Simulation summary

compound, symmetry, system, experimental value, theory, remark, result
ZrS2 (zirconium disulfide), Pca2_1, under uniaxial strain of -0.75% in the [100] direction, "unstrained ZrS2 (1T trigonal (phase I), P-3m1): highest zone-centre phonon = 332.7 cm⁻¹ (powder, Raman scattering)", DFT-PBEsol, without LO-TO splitting, maximum zone-center phonon frequency (no LO-TO splitting) 380 cm-1
GaInO3, R3c, under biaxial strain of -3% in the (0001) plane, -, DFT-PBEsol, doubtful, hole effective mass m_h* harmonically averaged over directions 1.747 m₀